Calculated properties

Compound, Space group, System, Theory, Remark, Result, lab value
chalcostibite CuSbS₂, -, -, rVV10, without LO-TO splitting, highest-frequency Γ mode without LO–TO splitting 316 1/cm, "CuSbS2 (chalcostibite, Pnma): highest zone-centre phonon = 335 cm⁻¹ (film, Raman)"
USi₃, Pm3̄m, -, vdW-DF-cx, -, a-axis lattice constant 4.005 angstrom, "a = 4.04 Å (AuCu3 type, given as U-U distance)"
Li2EuGeS4, I-42m, -, HSE06 hybrid DFT, -, a-axis lattice constant 6.538 angstrom; unit cell dimension c 7.780 angstrom, "a = 6.545, c = 7.696 Å"
BaMn₂Sb₂, I4/mmm, -, PBE0, -, m_spin(Mn) 4.41 μ_B, "ordered moment = 3.83 μB (for Mn, at 6 K, by neutron diffraction, on a single crystal)"
Cr2O3, R-3c, -, "r2SCAN+U, with HSE06's ε∞", the highest polar mode's, zone-centre transverse optical phonon frequency 614 1/cm, -
Hf3Si2, P4/mbm, -, r2SCAN+D3, -, formation energy from the elements -0.88 eV/atom, -
zinc-blende HgTe, -, -, MS2, -, bulk modulus K 43 GPa, bulk modulus = 42.3 GPa (zincblende)
Cu12Sb4S13, I-43m, -, BEEF-vdW, -, a-axis lattice constant 10.507 angstrom, a = 10.327 Å (tetrahedrite)
Rb2CuCl4, Cmce, -, AM05, -, bulk modulus K 13 GPa, -
Sr₂SnSe₅, P2₁2₁2, lattice parameters and atomic positions from r2SCAN+rVV10, r2SCAN0, -, "calculated smallest direct band-gap energy Eg,dir 2.64 eV", -
cubic Cs₂AgInCl₆, -, lattice parameters and atomic positions from r2SCAN+rVV10, G0W0 from r2SCAN, -, calculated band gap 3.09 eV, -
Ag8SiS6, Pna21, -, PBE0, -, average volume per atom 20.2 Å³/atom, volume = 19.59 Å³/atom (diffraction)
delafossite LaCuO₂, -, -, MS2, -, a-axis lattice constant 3.842 angstrom; unit cell dimension c 16.767 angstrom, "a = 3.83, c = 17.1 Å (diffraction)"
La₂Ti₂O₇, P2₁, -, r2SCAN+D3, -, average volume per atom 12.6 Å³/atom, volume = 12.65 Å³/atom (diffraction)
trigonal Se, P3₂21, -, r2SCAN+D4, -, calculated band gap 1.17 eV, "band gap = 1.84 eV (gray, helical chains)"
B2 RuGa, -, -, PBE+D3, -, m_spin(Ru) 0.00 μ_B, -